Calculated properties

[optB88-vdW] LaSn2BiO6 (space group R-3), +1.5% uniaxial strain along [11-20]: computed E_gap = 1.08 eV
[MACE-MPA-0 (machine-learned potential)] CaCoNiGa2 (space group P42/mmc): elastic constant C44 = 29.58 GPa, Poisson's ratio (Voigt–Reuss–Hill average) = 0.315, speed of sound (longitudinal, polycrystalline) = 4.341 km/s, polycrystalline transverse sound velocity = 2.257 km/s, elastic-constant Debye temperature T_D = 291.7 K
[r2SCAN+D3(BJ)] InGaSe2Te (space group Cm): computed E_gap = 0.00 eV
[HSE] InBPAs (space group R3m), at the lattice parameters of GaBPAs: DOS near E_F (about ±0.2 eV) = 0.090 states/eV per atom
[WC] VMnFeZn (space group F-43m) (remark: doubtful): DOS near E_F (about ±0.2 eV) = 0.860 states/eV per atom, average Fermi velocity = 1.841 10⁵ m/s, spin polarization near the Fermi level = -84.20 %, largest atomic spin magnetic moment = 1.677 μB
[rVV10] Ba3BiAs4 (space group Immm), +2.25% strain applied along the [001] axis: computed E_gap = 0.00 eV
[r2SCAN-L] Sn3As2Se6 (space group P-3): computed E_gap = 0.22 eV
[r²SCAN] MnFe4Pd2Ni (space group P4/mmm), -1.2% strain applied along the [100] axis: reflectivity R(λ = 589 nm) = 59.60 %, n at 589 nm = 2.970, imaginary refractive index (589 nm) = 3.694, n at 193 nm = 1.109, imaginary refractive index (193 nm) = 1.749
[r2SCAN+rVV10] TiMo3 (space group Fm-3m), +1% (111) biaxial strain: DOS near E_F (about ±0.2 eV) = 0.788 states/eV per atom, average Fermi velocity = 5.663 10⁵ m/s
[HSE] AuGaS2 (space group I-42d), at the lattice parameters of AgGaS2: computed E_gap = 1.00 eV
[HSE] Au8Ag (space group I4/mmm), +1% uniaxial deformation along [110], cell otherwise fixed: computed E_gap = 0.00 eV
[MACE-MPA-0 (machine-learned potential)] Li2CsAsI6 (space group R-3): volume = 44.2 Å³/atom
[TM] rock-salt InP: volume = 20.3 Å³/atom; vs lab value: InP (F-43m): volume = 25.27 Å³/atom (diffraction)
[r²SCAN] CoAl2Si2 (space group C2/m): lattice constant a = 8.418 Å, length of lattice vector b = 3.671 Å, c-axis lattice parameter = 9.060 Å, density ρ = 4.035 g cm⁻³, average distance from each atom to its closest neighbor = 2.345 Å, ∠(a, c) of the conventional cell = 96.22 degrees
[GGA-PBEsol] MnCo3Pd (space group Imm2), -1.2% (010) biaxial strain (remark: doubtful): volume = 11.1 Å³/atom
[GGA-PBEsol] V4Ru4Zn3Cu (space group I4mm): volume = 13.1 Å³/atom